When a tellurium substitutional on chlorine in a sheet of scandium chloride (1 in 24) is calculated with DFT-PBE, the lattice parameter a is 6.519 Å, the vertical height h between the lowest and highest atoms is 3.463 Å, the mean distance between the dopant and its 2 nearest neighbours is 2.926 Å and the relative change in area per atom is 0.712 %.
When W3MoS6Te2 (Pm, no. 6) is calculated with r2SCAN+D3(BJ), the lattice parameter a is 5.607 Å, the unit cell dimension b is 3.259 Å, the lattice parameter c is 13.14 Å, the density ρ is 7.579 g/cm³, the mean nearest-neighbour (NN) spacing is 2.450 Å and the lattice parameter β (conventional cell) is 92.29 °.
We ran PBE+D3(BJ) on Br substituting for S (next to 3 Nb) in NbSnS4 (P-3m1) (1 in 16) and found that its lattice parameter a is 3.547 Å, its lattice parameter c is 11.56 Å, its mean distance between the dopant and its 3 nearest neighbours is 2.794 Å and its lattice volume change on a per-atom basis is 3.328 %.
When a boron substitutional on silicon in GeSi2C2Sn (Cm, no. 8) (1 in 10) is calculated with DFT-PBEsol, the lattice parameter a is 5.915 Å, the unit cell dimension b is 11.18 Å, the lattice parameter c is 3.076 Å, the mean distance between the dopant and its 3 nearest neighbours is 1.601 Å and the lattice volume change on a per-atom basis is -1.288 %.
When a germanium substitutional on aluminum (site 3 of 6) in low-temperature Mn4Al11 (1 in 22) is calculated with DFT-PBEsol, the lattice parameter a is 4.990 Å, the unit cell dimension b is 5.001 Å, the lattice parameter c is 8.696 Å, the mean distance between the dopant and its 12 nearest neighbours is 2.696 Å and the lattice volume change on a per-atom basis is -0.116 %.
We ran DFT-PBE on Zr2Ge2PCl (P4mm) and found that its lattice parameter a is 3.694 Å and its lattice parameter c is 8.101 Å.
When a zinc substitutional on copper in 3R delafossite YCuO2 (1 in 7) is calculated with DFT-PBEsol, the lattice parameter a is 3.501 Å, the lattice parameter c is 17.08 Å, the mean distance between the dopant and its 2 nearest neighbours is 1.937 Å and the lattice volume change on a per-atom basis is 0.429 %.
We ran PBE+D3(BJ) on tungsten sulfoselenide (P-6m2, no. 187) and found that its lattice parameter a is 3.214 Å and its lattice parameter c is 12.47 Å.
We ran PBE+D3(BJ) on a vanadium substitutional on hafnium (site 2 of 2) in ordered Hf0.75Zr0.25Se2 (P2/m, no. 10) (1 in 6) and found that its lattice parameter a is 6.028 Å, its unit cell dimension b is 7.344 Å, its lattice parameter c is 6.372 Å, its mean distance between the dopant and its 6 nearest neighbours is 2.562 Å and its lattice volume change on a per-atom basis is -3.093 %.
We ran DFT-PBEsol on tungsten diarsenide (C2/m, no. 12) and found that its lattice parameter a is 9.070 Å, its unit cell dimension b is 3.303 Å, its lattice parameter c is 7.672 Å, its density ρ is 11.04 g/cm³, its mean nearest-neighbour (NN) spacing is 2.540 Å and its lattice parameter β (conventional cell) is 119.2 °. In the lab, it shows a = 9.085, b = 3.318, c = 7.69 Å (powder, X-ray diffraction, on the paper's own axes).
We ran DFT-PBEsol on a phosphorus substitutional on silicon in 3C-silicon carbide (1 in 27) and found that its lattice parameter a is 4.349 Å, its mean distance between the dopant and its 4 nearest neighbours is 1.824 Å and its lattice volume change on a per-atom basis is -0.511 %.
When defect stannite zinc thiogallate is calculated with DFT-r2SCAN, the lattice parameter a is 5.190 Å, the lattice parameter c is 10.78 Å, the density ρ is 3.809 g/cm³, the mean nearest-neighbour (NN) spacing is 2.298 Å and the shortest interatomic contact is 2.293 Å. Experimentally, it has a = 5.297 Å (tetragonal, powder, XRD). Experimentally, ZnGa2S4 (defect chalcopyrite, I-4) has a density of 3.8 g/cm³ (structure uncertain).